Calculated properties

formula & space group & system & theory & remark & result & expt. \\
\hline
Al4 Co1 Ir1 & P4/mmm, #123 & - & GGA-PBEsol & - & lowest optical phonon at the zone centre (negative if imaginary) 128.0 cm⁻¹ & - \\
Fe7 Ni1 & Cmmm, #65 & - & GGA-PBE & - & magnetic moment 2.19 μB per atom & - \\
Ge1 N4 Si2 & P2_1/m, #11 & under biaxial strain of +1% in the (010) plane & GFN1-xTB (tight binding) & - & volume 12.0 Å³ per atom & - \\
F1 Ga1 Hf1 N2 & P-6m2, #187 & - & GGA-PBE & - & electron effective mass 0.20 electron masses & - \\
Ba1 Ni2 Pb1 Si1 & I4mm, #107 & - & GGA-PBE & - & volume 22.6 Å³ per atom & - \\
Bi1 F4 K1 & Cmmm, #65 & - & RPBE & doubtful & hole mass (harmonic mean over directions) 3.106 m_e & - \\
ordered Mg0.5Cd0.5S & I-42d, #122 & - & DFT-LDA & - & shear modulus (Hill average) 18.72 GPa; Young's modulus (Hill average) 51.46 GPa; elastic constant C11 81.32 GPa; elastic constant C12 60.82 GPa; elastic constant C13 61.38 GPa & - \\
Ag1 Al1 & P-6m2, #187 & under biaxial strain of +1.6% in the (0001) plane & GGA-PBEsol & without LO-TO splitting & highest zone-center phonon 260 cm⁻¹ & - \\
BiSbSe2Te & - & sheet, +2.25% biaxial strain in its plane & GGA-PBEsol & - & ionization energy 5.75 eV & - \\
Al1 Cu1 Nb1 Ru1 & Pmmm, #47 & under biaxial strain of +2.4% in the (001) plane & LAK & - & density of states within about 0.2 eV of the Fermi level 0.436 states/eV per atom; mean Fermi velocity 5.512 10⁵ m/s & - \\
Si1 Ta1 & Cmmm, #65 & - & GGA-PBE & - & density of states within about 0.2 eV of the Fermi level 0.398 states/eV per atom; mean Fermi velocity 8.455 10⁵ m/s & - \\
Ge1 O4 Ti1 & Pmmm, #47 & - & PW91 & - & hole mass (harmonic mean over directions) 1.793 m_e & - \\
BP & P63/mmc & - & GFN1-xTB (tight binding) & - & volume 15.7 Å³ per atom & BP (F-43m): volume = 11.77 Å³/atom (diffraction) \\
Ga1 P5 Sr6 & P6_3/mcm, #193 & - & optB88-vdW & doubtful: it includes the strain energy of another functional's geometry & formation energy -1.18 eV per atom & - \\
Ag1 Al1 Ta6 & Pm-3, #200 & under biaxial strain of -0.75% in the (001) plane & EAM (force field) & - & volume 18.5 Å³ per atom & - \\
Al1 Ni1 Ti1 & Amm2, #38 & - & GGA-PBE & - & density of states within about 0.4 eV of the Fermi level 0.903 states/eV per atom; spin polarisation near the Fermi level 11.61 %; largest spin moment on one atom 0.503 μB & - \\